HfMoSe2Te2 (P3m1) by DFT-LDA -> V/N 23.2 Å³ per atom
RhCu2Al (P4/mmm) by r2SCAN meta-GGA -> heat of formation -0.46 eV per atom
C2GeSi7 (Imm2) by r2SCAN meta-GGA -> V/N 16.1 Å³ per atom
K5H4F (R-3m) by DFT (PBEsol) -> V/N 21.1 Å³ per atom
cubic perovskite CsMgCl3, at 2 GPa by DFT (PBEsol) -> calculated Eg^dir 4.604 eV [experimental value: CsMgCl3 (P63/mmc) at ambient pressure: band gap 8.5 eV]
In5N2PSb2 (Imm2) by r2SCAN+SOC (remark: doubtful: it includes the strain energy of another functional's geometry) -> heat of formation 0.02 eV per atom
Sn2BiSbSe5 (Cm) by DFT (PBEsol) -> V/N 28.0 Å³ per atom
CdSnTeO6 (P312) by PBEsol+D3(BJ)+U -> calculated Eg^dir 1.879 eV
rhombohedral graphite (C) (R-3m), +2.25% shear strain between [1-100] and [11-20] by GFN1-xTB (tight binding) -> minimum optical phonon frequency ω_min at the Γ point (imaginary modes negative) 763.8 1/cm
Cs2Na2HgSb2 (R-3m) by HSE06 hybrid DFT -> V/N 45.8 Å³ per atom
ordered Sn0.25Si0.75 (P-6m2) by r2SCAN meta-GGA (remark: without LO-TO splitting) -> highest-frequency Γ mode without LO–TO splitting 467 1/cm
ordered BeS0.5Se0.5 (P-4m2), at 4.5 GPa by HSE06 hybrid DFT -> minimum optical phonon frequency ω_min at the Γ point (imaginary modes negative) 191.6 1/cm
Nb5VMo2 (C2), -3% uniaxial strain along [100] by DFT (PBEsol) (remark: without LO-TO splitting) -> highest-frequency Γ mode without LO–TO splitting 255 1/cm
Co5Al (Cmmm) by MACE-MPA-0 (machine-learned potential) -> heat of formation -0.14 eV per atom
MgSrZn2O4 (I-42m) by r2SCAN meta-GGA -> V/N 12.7 Å³ per atom
Lu3ScS8 (P1), on the lattice of YLu3S8 by rev-vdW-DF2 -> calculated energy gap 1.71 eV